DFT results

HSE06 gives CsTlI2 [R3m] a calculated lowest direct band-gap energy E_dir of 3.765 eV.
WC gives half-Heusler LuNiBi [F-43m] (remark: doubtful: the gap is so narrow that the bands may be crossed or inverted) a calculated lowest direct band-gap energy E_dir of 0.259 eV.
mBJ predicts that La2SiO5 [I4_1/amd] has a calculated lowest direct band-gap energy E_dir of 3.695 eV.
TPSSh gives scheelite-type LuVO4 [I4_1/a] (+2.4% biaxial strain in (110), no Poisson relaxation) a calculated lowest direct band-gap energy E_dir of 3.498 eV. In the lab, unstrained LuVO4 (I41/amd) shows a band gap of 3.87 eV (luminescence excitation spectra).
HSE06 predicts that Na4Au2PSb [Amm2] has a calculated lowest direct band-gap energy E_dir of 0.740 eV.
N12 predicts that LuYTa2O8 [P2] (keeping the LaYTa2O8 lattice) has a calculated lowest direct band-gap energy E_dir of 4.284 eV.
HSE06 predicts that Ba3S2Se [P-3m1] has a calculated lowest direct band-gap energy E_dir of 3.087 eV.
HSE06+D3(BJ) predicts that SiS2 [P4_2/nmc] (keeping the GeS2 lattice) has a calculated lowest direct band-gap energy E_dir of 2.896 eV.